First-principles data

Q: What does HSE06+BSE give for scheelite-type lutetium orthovanadate (space group I41/a) (external pressure of 10 GPa) (remark: doubtful)?
A: The binding energy of the lowest direct exciton is 0.715 eV and the refractive index at 589 nm with excitons is 2.361.

Q: What does DFT-HSE06 give for tetragonal Li2CdSiTe4 (space group I-42m)?
A: The calculated smallest direct gap is 2.121 eV.

Q: What does DFT-PBEsol give for KB3S5 (space group P1)?
A: The elastic Debye temperature is 264.7 K.

Q: What does DFT-PBEsol give for Hf3MoRu2 (space group P4/mmm)?
A: The elastic constant C33 is 338.1 GPa, the elastic constant C44 is 81.40 GPa, the Poisson's ratio (Hill average) is 0.308, the longitudinal speed of sound in a polycrystal is 4.808 km/s, the transverse speed of sound in a polycrystal is 2.532 km/s and the elastic Debye temperature is 328.4 K.

Q: What does DFT (LDA) give for SiSn (space group R-3m) (-1% uniaxial strain along [0001])?
A: The density of states within about 0.2 eV of the Fermi level is 0.220 states/eV per atom.

Q: What does MACE-MPA-0 (machine-learned potential) give for hexagonal Ti4InAl (space group P-6m2)?
A: The bulk modulus is 125 GPa.

Task: estimate the DFT-HSE06 result for orthorhombic Co5Al (space group Amm2) (remark: doubtful: it relaxed to a cell whose proportions differ from the given one's by over 8%).
Answer: calculated band gap 0.00 eV

Q: What does r2SCAN+rVV10 give for tetragonal Ba4AsBiO (space group I4mm)?
A: The calculated smallest direct gap is 0.871 eV.

Q: What does DFT-PBEsol give for cubic MgRuIrSn (space group F-43m)?
A: The formation energy is -0.27 eV/atom.

Task: estimate the DFT-HSE06 result for LaRh2Pt3 (space group Cmmm).
Answer: density of states within about 0.2 eV of the Fermi level 0.545 states/eV per atom

Q: What does DFT-r2SCAN give for rhombohedral Pb4ZnSe2Te3 (space group R3m) (remark: without LO-TO splitting)?
A: The highest zone-center phonon frequency is 147 cm-1.

Task: estimate the DFT-HSE06 result for MgIrGa (space group I4mm).
Answer: calculated band gap 0.00 eV

Task: estimate the DFT-HSE06 result for ScHfN2 (space group R-3m).
Answer: calculated band gap 0.00 eV

Q: What does HSEsol give for tetragonal Ta2AuZn (space group P4/mmm)?
A: The volume is 16.2 Å³/atom.

Task: estimate the DFT-PBEsol result for tetragonal Sb3O4I (space group P4/mmm).
Answer: volume 17.3 Å³/atom

Task: estimate the DFT-r2SCAN result for Pb2H2O2ClBr (space group P3m1).
Answer: volume 19.5 Å³/atom

Task: estimate the DFT-PBEsol result for triclinic Ag4C2S5O (space group P1).
Answer: formation energy -0.02 eV/atom

Task: estimate the HSE06+D3(BJ) result for monoclinic CdSbO2F (space group P21/m).
Answer: calculated smallest direct gap 3.261 eV and hole mass (harmonic mean over directions) 0.812 m_e

Task: estimate the r2SCAN+rVV10 result for trigonal ZrTi2SSe5 (space group P3m1) (same cell size and shape as ZrSn2SSe5).
Answer: lowest optical phonon at the zone centre (negative if imaginary) -28.66 cm⁻¹

Q: What does DFT-r2SCAN give for monoclinic Sn2Si5Ge (space group Pm) (remark: doubtful: the gap is so narrow that the bands may be inverted)?
A: The hole mass (harmonic mean over directions) is 0.174 m_e.

Q: What does r2SCAN+D3(BJ) give for rhombohedral carbon disulphide (CS2) (space group R-3c) (external pressure of 2 GPa) (remark: without LO-TO splitting)?
A: The highest zone-center phonon frequency is 1592 cm-1.
When CS2 (Cmce) at ambient pressure is measured, the highest zone-centre phonon is 1530 cm⁻¹ (ATR infrared).

Task: estimate the HISS result for tetragonal nickel germanide (NiGe) (space group P4/nmm) (ε_biax = -4.5% in the (110) plane, all other strains zero) (remark: without LO-TO splitting).
Answer: highest zone-center phonon frequency 371 cm-1

Task: estimate the DFT-r2SCAN result for triclinic zinc orthovanadate (Zn3V2O8) (space group P-1) (external pressure of 5 GPa).
Answer: volume 11.5 Å³/atom

Task: estimate the r2SCAN+rVV10 result for cubic NiPt3Si8 (space group Pm-3m).
Answer: formation energy -0.39 eV/atom

Q: What does HSEsol give for primitive-mixed CuAu copper zinc tin sulfide (biaxially strained by -3.6% in the (001) plane)?
A: The calculated band gap is 1.14 eV.

Q: What does r2SCAN+D3(BJ) give for monoclinic VMoNbS6 (space group Cm) (ε_biax = +2% in the (001) plane, all other strains zero) (remark: without LO-TO splitting)?
A: The highest zone-center phonon frequency is 411 cm-1.

Q: What does PET-MAD-S 1.6 (machine-learned potential) give for CaZnAl (space group F-43m)?
A: The formation energy is -0.09 eV/atom.

Task: estimate the PET-OMat-S (machine-learned potential) result for trigonal Au2SnInSb (space group P3m1).
Answer: formation energy -0.12 eV/atom

Task: estimate the DFT (LDA) result for monoclinic TaNbPt2Pd8 (space group C2/m) (under uniaxial strain of +4.5% in the [100] direction).
Answer: density of states within about 0.4 eV of the Fermi level 0.655 states/eV per atom

Task: estimate the DFT-PBEsol result for YAuAgAl (space group F-43m) (remark: without LO-TO splitting).
Answer: highest zone-center phonon frequency 201 cm-1

Task: estimate the DFT (LDA) result for tetragonal SnGe7 (space group P-4m2).
Answer: volume 23.2 Å³/atom

Q: What does SOGGA11 give for orthorhombic Sc2TaPt3 (space group Immm)?
A: The density of states within about 0.2 eV of the Fermi level is 0.490 states/eV per atom.